With DFT-PBEsol, we obtain for Al3NP2 (#186) an enthalpy of formation of -0.59 eV/atom. Calculations on ScPdCuGe2 (#119) (-3.6% biaxial strain in (001), no Poisson relaxation) with DFT-PBEsol yield a computed bandgap energy of 0.00 eV. Calculations on Ag2ZnPbS4 (#82) ((001)-plane biaxial strain: -1%) with r2SCAN+rVV10 yield a strain energy of 0.654 meV/atom and a mean in-plane normal stress in the tension-positive convention of -0.453 GPa. With DFT-PBEsol, we obtain for ScSi (#62) a density of states within about 0.2 eV of the Fermi energy of 0.496 states/eV per atom, an arithmetic mean of the Voigt and Reuss shear moduli of 79.42 GPa, a Hill Young's modulus E_H of 191.6 GPa, a Poisson's ratio (Hill) of 0.206, a longitudinal wave velocity of the polycrystalline aggregate of 7.901 km/s and an isotropic aggregate V_S of 4.807 km/s. Calculations on Zr2WMo3N6 (P312) with DFT-PBEsol yield an enthalpy of formation of -0.89 eV/atom. With DFT-PBEsol, we obtain for K2SICl3Br2 (Fmm2) a frequency of the lowest Γ-point optical mode (negative values denote imaginary frequencies) of -36.67 1/cm, an average ε_∞ of 4.923 and a long-wavelength refractive index n_∞ averaged over polarisation directions of 2.219. With DFT-PBEsol, we obtain for WCu5 (#189) an atomic volume of 12.1 Å3/atom. Calculations on Y2In2S (#166) with DFT-r2SCAN (remark: without LO-TO splitting) yield a highest Γ-point phonon frequency of 313 1/cm. Calculations on SrO2 (#71) (at p = 7.5 GPa) with vdW-DF3-opt2 yield a computed bandgap energy of 2.11 eV. Calculations on CsNaPtH2 (R3m) with DFT-HSE06 yield an enthalpy of formation of -0.30 eV/atom. Calculations on Li2GaBSe4 (#82) (in the Li2GaBS4 lattice) with PBEsol0 yield a computed bandgap energy of 3.40 eV. Calculations on ordered Mg0.25Cd0.75O (#139) with rev-vdW-DF2 yield a density of states within about 0.2 eV of the Fermi energy of 0.084 states/eV per atom. Calculations on Pb2SnSe3 (#164) with DFT-PBEsol yield an atomic volume of 27.7 Å3/atom. With DFT (LDA), we obtain for trigonal Se (at p = 2 GPa) an atomic volume of 21.8 Å3/atom. In the lab, Se (P3221) at ambient pressure shows a volume of 27.10 Å³/atom (diffraction). With r2SCAN+D4, we obtain for NaH3N3C3O3Cl (#160) ((0001)-plane biaxial strain: -0.75%) a frequency of the lowest Γ-point optical mode (negative values denote imaginary frequencies) of 40.01 1/cm, an average ε_∞ of 2.330, a long-wavelength refractive index n_∞ averaged over polarisation directions of 1.527 and a signed birefringence (n_ε − n_ω) of -0.234. Calculations on CdSnSeTe (R3m) with DFT-PBEsol (remark: without LO-TO splitting) yield a highest Γ-point phonon frequency of 180 1/cm. Calculations on CsK2AgO2 (#139) with DFT-PBEsol yield a computed minimum direct band gap of 1.758 eV. Calculations on LiHfIrGe (#216) (in the LiHfIrSi lattice) with HLE17 yield a computed minimum direct band gap of 1.563 eV. Calculations on ordered Ga0.5Al0.5N (#123) ((100)-plane biaxial strain: -1%) with DFT-r2SCAN yield a c-axis length of 4.098 Å, a density ρ of 5.948 g/cc, a mean distance to the closest neighbouring atom of 2.049 Å, a shortest bond length from N to its first coordination sphere of 2.049 Å, a longest N bond length in the first coordination shell of 2.061 Å and a strain perpendicular to the (100) plane of 0.370 %. Calculations on BeCd5Te6 (#146) with DFT-PBEsol (remark: without LO-TO splitting) yield a highest Γ-point phonon frequency of 402 1/cm. With rVV10, we obtain for body-centered cubic Na ((111)-plane biaxial strain: -0.75%) (remark: doubtful: the k-mesh, or the interpolation on it, may be too coarse) a strain energy of 0.411 meV/atom. Calculations on Ba3ZnO4 (#65) with PBEsol+U yield an atomic volume of 18.7 Å3/atom. Calculations on delta-AuSn with PBEsol+SOC yield a frequency of the lowest Γ-point optical mode (negative values denote imaginary frequencies) of 53.25 1/cm. Calculations on ZrTaGa (#74) with DFT-r2SCAN yield a computed bandgap energy of 0.00 eV. Calculations on Al2AsSb (R3m) with DFT-r2SCAN yield a computed bandgap energy of 1.08 eV. With DFT (LDA), we obtain for IrAgCu2 (#123) (at p = 10 GPa) a density of states within about 0.2 eV of the Fermi energy of 0.839 states/eV per atom and a ⟨v_F⟩ of 3.692 10⁵ m/s. With DFT-PBEsol, we obtain for Hf2PdN (R-3m) a bulk modulus of 191 GPa. Calculations on LaY5Sc2O12 (#1) with DFT-PBEsol yield an arithmetic mean of the Voigt and Reuss shear moduli of 61.55 GPa, a Hill Young's modulus E_H of 162.4 GPa, a highest phonon frequency at q = 0 for the cell used in the calculation of 616.1 1/cm, an excess enthalpy over a mechanical mixture of R-3 Y3ScO6 and R-3 La3ScO6 of 7.351 meV/atom, a Poisson's ratio (Hill) of 0.320 and a longitudinal wave velocity of the polycrystalline aggregate of 6.777 km/s. With r2SCAN+rVV10, we obtain for ordered HfS0.5Se0.5Te (#156) (remark: without LO-TO splitting) a highest Γ-point phonon frequency of 281 1/cm. With DFT-HSE06, we obtain for BSiSbN4 (#146) (in the BSiPN4 lattice) (remark: doubtful: two programs disagree under PBEsol) a computed minimum direct band gap of 5.431 eV. With DFT-PBEsol, we obtain for SrCuZn2In (#44) (in the SrAgZn2In lattice) a density of states within about 0.2 eV of the Fermi energy of 0.559 states/eV per atom, a direction-averaged Drude plasma frequency of 6.196 eV and a direction-averaged ρλ of 10.12 10⁻¹⁶ Ω m². With DFT-HSE06, we obtain for ordered Ge0.25Si0.75 (#10) ((010)-plane biaxial strain: -0.5%) a computed minimum direct band gap of 0.824 eV, a strain energy of 0.704 meV/atom and a mean in-plane normal stress in the tension-positive convention of -1.095 GPa.